Calculated properties

| compound | space group | system | measured | method | remark | computed direct gap Eg,dir [eV] |
|---|---|---|---|---|---|---|
| Pb₃Mg₂S₃Se₂ | R3m | - | - | OFR2 | - | 1.007 |
| Na₂PbGeSe₄ | Cm | +2.25% biaxial strain in the (010) plane, other dimensions held | - | LC-ωPBE | - | 6.904 |
| Ba₂AuO₂Cl | R3̄m | +1% biaxial strain in the (11-20) plane | - | DFT-HSE06 | - | 3.600 |
| ordered Ge₀.₂₅Si₀.₇₅ | I4̄2d | - | - | LAK | - | 1.257 |
| Zn₂Ga₃ScO₈ | R3̄m | - | - | DFT-HSE06 | - | 4.495 |
| zinc-blende ZnO | - | -2.4% uniaxial strain along [001] | unstrained ZnO (zinc blende, F-43m): band gap = 3.27 eV | GW (G₀W₀@r2SCAN) | - | 2.261 |
| rock-salt PbSe | Fm-3m | -1.2% uniaxial strain along [111] | unstrained PbSe (rocksalt, Fm-3m): smallest direct gap = 0.29 eV (300 K) | DFT-PBEsol | doubtful: the gap is so narrow that the bands may be crossed or inverted | 0.156 |
| 1T-SnSe₂ | - | -1.5% biaxial strain in the (0001) plane | unstrained SnSe2 (CdI2 type, P-3m1): smallest direct gap = 1.62 eV (single crystal, 300 K, forbidden direct transitions, optical absorption edge) | HSE06+D3(BJ) | - | 1.867 |
| ordered Mg₀.₂Zn₀.₈S₀.₄Se₀.₆ | R3m | - | - | rVV10 | - | 1.278 |
| CuInTe₂ | I4̄2d | - | band gap = 0.95 eV | HISS | - | 1.310 |
| BeZnS₂ | P4̄m2 | +1.5% biaxial strain in the (001) plane | - | DFT-PBEsol | - | 3.026 |
| ordered CaS₀.₅Te₀.₅ | R3̄m | - | - | HLE16 | - | 3.006 |